HgTe (F-43m) / DFT (PBEsol) / B0: 43 GPa; vs experiment: bulk modulus 42.3 GPa
LiAg2Cd (Fm-3m) / DFT (PBE) / B0: 60 GPa
Zn4SSeTe2 (Pm) / SevenNet-0 (machine-learned potential) / B0: 49 GPa
VFe (Pm-3m) / CHGNet 0.3.0 (machine-learned potential) / B0: 220 GPa; vs experiment: bulk modulus 176 GPa (ultrasonic pulse-echo)